First-principles data

## HfZrO4 (Pmmn), (100) surface, 5.4 Å film
GGA-PBE results
mean distance to the nearest neighbour: 2.068 Å
distance between the film's outermost nuclei: 3.975 Å
shortest distance between two atoms: 2.037 Å

## trigonal Cu₂GaAlO₄ (No. 164)
GGA-PBEsol results
volume: 10.4 Å³/atom

## AlAs
GGA-PBE results
volume: 23.5 Å³/atom
experimental value: volume = 22.67 Å³/atom (diffraction)

## baddeleyite-type TiO2 (P21/c), (001) surface, 7.5 Å film
r²SCAN results
calculated band gap: 3.30 eV
experimental value: bulk TiO2 (anatase, I41/amd): band gap = 3.2 eV